Calculations on zinc silicon nitride (ZnSiN2) (R-3m) (under biaxial strain of -1% in the (0001) plane) with SevenNet-l3i5 (machine-learned potential) yield a strain energy of 3.874 meV atom⁻¹ and an average of the two in-plane principal stresses (tension taken as positive) of -7.139 GPa.
Calculations on an ultrathin sheet of S1 Se1 W1 with HSE06 (remark: doubtful) yield an IP of 6.1 eV.
With PBE0@PBE, we obtain for an ultrathin sheet of Mo4 S1 Se7 (remark: doubtful) a CBM depth below vacuum of 3.1 eV.
Calculations on AlTaO4 (P-4m2) with PBE yield an E_form of -2.7 eV atom⁻¹.
Calculations on Ag1 I2 Tl1 (I4/mcm) (under biaxial strain of -1% in the (001) plane) with PBEsol yield a lattice strain Δd/d0 of the (001) planes of 0.950 %.
Calculations on Al4 Cu1 Ni1 (P4/mmm) with PBEsol (remark: doubtful: it includes the strain energy of another functional's geometry) yield an E_form of -0.2 eV atom⁻¹.
With PBEsol, we obtain for Ge2 S1 Se5 Sn6 Te2 (Pm) an E_form of -0.3 eV atom⁻¹.
Calculations on Ga4 S1 Se3 (P3m1) with optB88-vdW yield an E_form of -0.7 eV atom⁻¹.
With PET-OMat-S (machine-learned potential), we obtain for C2 Hf1 Zr1 (R-3m) (-1.2% uniaxial deformation along [1-100]) a V/N of 13 Å³/atom.
With PBEsol, we obtain for WMoN2 (P-3m1) (+1.6% biaxial strain in the (0001) plane) a density of states within about 0.2 eV of the Fermi energy of 0.436 states/eV per atom, a mean Fermi speed of 7.272 10⁵ m/s, a strain energy of 10.86 meV atom⁻¹ and an average of the two in-plane principal stresses (tension taken as positive) of 10.84 GPa.
With PBEsol, we obtain for Sr2TiRuO6 (I4/m) an a of 5.502 angstrom, a cell length c of 7.788 angstrom, a ρ of 5.919 g cm⁻³ and a mean nearest-neighbour distance of 2.093 angstrom.
Calculations on B1 N4 Sc3 (R-3m) with PET-MAD-S 1.6 (machine-learned potential) yield a V/N of 10 Å³/atom.
With r2SCAN, we obtain for Al3 W1 (I4/mmm) a calculated Eg of 0.0 eV.
As measured, La1 Ni3 (R-3m) at ambient pressure has a volume of 15.56 Å³/atom (diffraction). Calculations on La1 Ni3 (R-3m) (under an applied pressure of 12 GPa) with PBEsol yield a V/N of 14 Å³/atom.
With SevenNet-0 (machine-learned potential), we obtain for Hg3 S2 Te1 (P3m1) a modulus of rigidity (Hill average) of 8.84 GPa, a VRH-averaged elastic modulus E of 24.68 GPa, a c11 of 52.13 GPa, a c12 of 31.02 GPa, a c13 of 31.78 GPa and a c33 of 68.13 GPa.
Calculations on Ba2 Ni3 O7 Sc1 (Pmmm) (under an applied pressure of 8 GPa) with HSEsol yield a calculated Eg of 0.0 eV.
With LDA, we obtain for Hf1 Si4 W1 Zr2 (Pm) an E_form of -0.7 eV atom⁻¹.
Calculations on Ga5P4As (R3m) with PET-MAD-S 1.6+D3(BJ) (machine-learned potential) yield a c44 of 42.82 GPa.
With PET-OMat-S (machine-learned potential), we obtain for Ag1 F1 O1 Sr1 (P4/nmm) (under an applied pressure of 8 GPa) a V/N of 15 Å³/atom.
With MACE-MPA-0 (machine-learned potential), we obtain for Ga3 In1 Sb4 (R3m) a compression modulus of 46 GPa.
With MACE-MPA-0 (machine-learned potential), we obtain for rutile nickel difluoride (P42/mnm) (under biaxial strain of +0.8% in the (001) plane) a strain energy of 0.655 meV atom⁻¹ and an average of the two in-plane principal stresses (tension taken as positive) of 1.206 GPa.
With PBEsol, we obtain for As1 In6 P2 Sb3 (Pmm2) a V/N of 30 Å³/atom.
With LDA, we obtain for an ultrathin sheet of Bi1 I6 Sb1 (uniaxial Δa/a0 = -1%, with a the shortest lattice vector) a calculated direct band gap of 2.389 eV.
With PBE, we obtain for Al2 Ga1 In1 O6 (R3) (under biaxial strain of +1% in the (0001) plane) a lattice strain Δd/d0 of the (0001) planes of -0.621 %.